Crystal	Space group	System	lab value	Method	Remark	Result
MgGa2GeN4	I-4	-	-	GGA-PBEsol	without LO-TO splitting	highest Γ-point phonon frequency 695 1/cm
Fe3Ni5	Pmm2	+1% biaxial strain in the (001) plane	-	r²SCAN	-	total magnetic moment per atom 1.51 Bohr magnetons per atom
Ta4SeS	-	ultrathin sheet	-	HSEsol	-	calculated energy gap 0.00 eV
ZnSn2GeO4	Cm	at 2 GPa	-	rev-vdW-DF2	-	volume 14.6 A^3/atom
Pt2Ga3	P-3m1	-	volume = 15.95 Å³/atom (diffraction)	MACE-MPA-0 (machine-learned potential)	-	volume 16.7 A^3/atom
Ti8CN3	P2/m	at 3 GPa	-	PET-OMat-S (machine-learned potential)	-	volume 12.4 A^3/atom
Na5InSe2S2	P21	+1% uniaxial strain along [001], other dimensions held	-	GGA-PBEsol	-	⟨dNN⟩ 2.666 Å; shortest center-to-vertex distance in the Na coordination polyhedron 2.724 Å; longest Na bond length in the first coordination shell 3.731 Å
antifluorite magnesium germanide	-	-	Debye temperature = 363 K	PET-OMAD-S (machine-learned potential)	-	longitudinal wave velocity of the polycrystalline aggregate 5.526 km s⁻¹; aggregate shear-wave velocity VS 3.358 km s⁻¹; elastic Debye temperature θD 397.7 K
Co3HgC	Pm-3m	-	-	GGA-PBE	-	heat of formation 0.21 eV per atom
rocksalt zinc(II) oxide	Fm-3m	-	ZnO (P63mc): band gap = 3.4 eV	HSE06@PBE	-	calculated minimum direct band gap 3.620 eV
pre-perovskite PbTiO3	I4/m	+2% biaxial strain in the (001) plane	unstrained PbTiO3 (I4/m): volume = 14.65 Å³/atom (293 K, diffraction)	CHGNet 0.3.0 (machine-learned potential)	-	volume 15.9 A^3/atom
InAlO3	Pm-3m	-	-	GGA-PBE	-	isotropic Poisson ratio (VRH) 0.303; longitudinal wave velocity of the polycrystalline aggregate 6.868 km s⁻¹; aggregate shear-wave velocity VS 3.651 km s⁻¹; elastic Debye temperature θD 558.7 K
InGaN2	P3m1	-0.5% uniaxial strain along [11-20]	-	GGA-PBEsol	-	total energy per atom referenced to zero strain 0.215 meV atom⁻¹; σ_uniaxial (tensile > 0) -0.982 GPa
CaMg2As2	P-3m1	-	volume = 23.26 Å³/atom (diffraction)	PET-OMAD-S (machine-learned potential)	-	volume 22.9 A^3/atom
Zr2Y	R-3m	-	-	PET-MAD-S 1.6 (machine-learned potential)	-	volume 26.0 A^3/atom
Mn2CuNiIn8	P422	-	-	GGA-PBE	-	mass density 7.856 g/cm3; ⟨dNN⟩ 2.766 Å; length of lattice vector a 6.530 Å; c lattice constant 5.703 Å; average Ni-site bond length (10 nearest neighbors) 2.775 Å